We ran PBE on zinc blende AlSb and found that its volume is 30.1 Å³/atom. Measurements on it find a volume of 28.86 Å³/atom (diffraction).